La₂YCu₃O₆ in C2/m, monoclinic, +3% biaxial strain parallel to (001) by HSE06 -> theoretical minimum direct band gap 3.908 eV
hcp Ru in P6₃/mmc, hexagonal, +0.75% [112̄0] uniaxial strain by WC -> theoretical energy band gap 0.00 eV; vs observed: unstrained Ru (P63/mmc): band gap = 0 eV (a metal, no gap)
Cd₃MnTe₄ in R3m, rhombohedral, ferromagnetically ordered by SCAN -> largest single-site spin moment (m_max) 4.450 μB
In3AlNAs3 in P3m1, +1.2% biaxial strain in the (0001) plane by vdW-DF -> volume 26.6 Å3/atom
ScHf₃C₂Te₂ in P3m1, trigonal by MS2 -> DOS within ~0.2 eV of EF 0.304 states/eV per atom
Ti₅Pb₃ in P6₃/mcm, hexagonal, -1.2% [0001] uniaxial strain by PBEsol -> volume 19.3 Å3/atom
NaLaHf2O6 in P4/mmm by r2SCAN (remark: doubtful) -> me* 1.19 m_0
MnNi₄ in I4/m, tetragonal by PBEsol -> net spin moment 1.11 μB/atom; vs observed: Ni0.8Mn0.2 (alloy): saturation moment per atom = 0.43 μB (96 K, at elevated temperature, not extrapolated to 0 K, magnetization)